First-principles data

In3GaTe2Se2 [P3m1] by PBE+D3(BJ) => V/N 30.8 Å^3/atom
B2 MgAu [Pm-3m, cubic], -1.5% isotropic strain within the (111) plane by PBE => V/N 17.7 Å^3/atom; vs lab value: unstrained MgAu (Pm-3m): volume 17.31 Å³/atom (diffraction)
monoclinic BaSrMn3F10 [C2/m, monoclinic] by PBE+U => V/N 14.9 Å^3/atom
VHf2NbC4 [Pmmm], -2% biaxial strain in the (001) plane by PBEsol => V/N 10.8 Å^3/atom
orthorhombic AlVO4 [Cmmm, orthorhombic] by PBEsol => V/N 9.3 Å^3/atom
orthorhombic PbSiCSn [Pmm2, orthorhombic] by PBE => V/N 23.7 Å^3/atom
rhombohedral ScSbSeTe2 [R3m, rhombohedral] by LDA => V/N 27.4 Å^3/atom
trigonal ordered In0.5Ga0.5P0.5Sb0.5 [P3m1, trigonal], +2% isotropic strain within the (0001) plane by PET-MAD-S 1.6 (machine-learned potential) => V/N 28.2 Å^3/atom